Computed values

| Formula | Symmetry | System | experiment | Theory | Remark | ω_max(Γ) [cm^-1] |
|---|---|---|---|---|---|---|
| SnHfO4 | Cmmm, No. 65 | -0.5% uniaxial strain along [001] | - | DFT (PBE) | without LO-TO splitting | 740 |
| FeSi-type RuSi | P213, No. 198 | +1% biaxial strain in the (001) plane | - | PET-MAD-S 1.6 (machine-learned potential) | without LO-TO splitting | 401 |
| NaCl-type SnS | - | - | - | AM05 | without LO-TO splitting | 38 |
| W2Hf2C3 | R-3m, No. 166 | - | - | PET-OMat-S (machine-learned potential) | without LO-TO splitting | 659 |
| CrPbSTe | R3m | - | - | MACE-MPA-0 (machine-learned potential) | not the ground state; doubtful: it relaxed to a cell whose proportions differ from the given one's by over 8%; without LO-TO splitting | 252 |
| VFeSr2O6 | P4/mmm, No. 123 | - | - | PET-OMat-S (machine-learned potential) | without LO-TO splitting | 628 |
| Hf2MoTi | Fm-3m, No. 225 | - | - | DFT (PBE) | doubtful; without LO-TO splitting | 190 |
| HfSi3C4 | P3m1 | - | - | PET-OMat-S (machine-learned potential) | without LO-TO splitting | 881 |
| NbHfSr2O6 | I4/m, No. 87 | - | - | SevenNet-0 (machine-learned potential) | without LO-TO splitting | 700 |
| CoRhRuTa | Pmmm, No. 47 | +3% uniaxial strain along [010], other dimensions held | - | DFT (PBEsol) | without LO-TO splitting | 214 |
| orthorhombic FeSe2 | - | -1% biaxial strain in the (010) plane | - | DFT (PBE) | without LO-TO splitting | 322 |
| InLiOTe | Pmm2, No. 25 | -1.5% biaxial strain in the (001) plane | - | DFT (r2SCAN) | doubtful: it relaxed to a cell whose proportions differ from the given one's by over 8%; without LO-TO splitting | 441 |
| marcasite-type OsP2 | - | +1.6% uniaxial strain along [010], other dimensions held | - | DFT (PBE) | without LO-TO splitting | 508 |
| 2H-Si0.5Ge0.5 | - | -1.2% uniaxial strain along [0001] | Si0.5Ge0.5 (diamond-type random alloy, Fd-3m): highest zone-centre phonon = 490 cm⁻¹ (film, 300 K, Raman scattering) | DFT (PBE) | without LO-TO splitting | 405 |
| Rb2FBr | P4/mbm, No. 127 | - | - | DFT (PBE) | without LO-TO splitting | 207 |
| InBNP | P3m1, No. 156 | - | - | DFT (PBEsol) | without LO-TO splitting | 923 |
| CuPt-ordered InP0.5As0.5 | - | +0.5% uniaxial strain along [0001] | - | PET-MAD-S 1.6+D3(BJ) (machine-learned potential) | without LO-TO splitting | 302 |
| ordered AlP0.5As0.5 | P3m1, No. 156 | - | - | DFT (PBE) | without LO-TO splitting | 404 |
| ordered Ga0.5Al0.5As0.5Sb0.5 | P3m1, No. 156 | - | - | CHGNet 0.3.0 (machine-learned potential) | without LO-TO splitting | 228 |
| Nb2HfGeO8 | Cm, No. 8 | - | - | SevenNet-0 (machine-learned potential) | without LO-TO splitting | 859 |
| NbNaSe2 | P63/mmc, No. 194 | - | - | DFT (PBEsol) | without LO-TO splitting | 315 |
| Hg2BaAs2 | I4/mmm, No. 139 | - | - | PET-OMAD-S (machine-learned potential) | without LO-TO splitting | 115 |
| ordered CdS0.6Se0.4 | R3m, No. 160 | +2% biaxial strain in the (0001) plane | - | DFT (r2SCAN) | without LO-TO splitting | 285 |
| FeCoMnNi | Pmmm | - | - | MACE-MPA-0 (machine-learned potential) | without LO-TO splitting | 264 |
| Al2CuAg | Pmmm, No. 47 | - | - | DFT (PBEsol) | without LO-TO splitting | 284 |
| ordered SnS0.5Se0.5 | - | two-dimensional (2D) nanosheet | - | DFT (r2SCAN) | without LO-TO splitting | 283 |
| AgZnH2 | P4/mmm | - | - | PET-OMAD-S (machine-learned potential) | without LO-TO splitting | 1783 |
| NbGaBa2O6 | Pmm2, No. 25 | - | - | PET-OMAD-S (machine-learned potential) | doubtful; without LO-TO splitting | 668 |
| CaI2 | Pnnm, No. 58 | +1.6% uniaxial strain along [010], other dimensions held | - | DFT (PBEsol) | without LO-TO splitting | 191 |
| SnCdS2 | R3m, No. 160 | +0.75% uniaxial strain along [1-100] | - | PBE+D3(BJ) | without LO-TO splitting | 299 |
| MgCdZnO3 | Cm | - | - | SevenNet-l3i5 (machine-learned potential) | without LO-TO splitting | 541 |
| ordered In0.75Ga0.25S | P3m1, No. 156 | - | - | PET-OMAD-S+D3(BJ) (machine-learned potential) | without LO-TO splitting | 321 |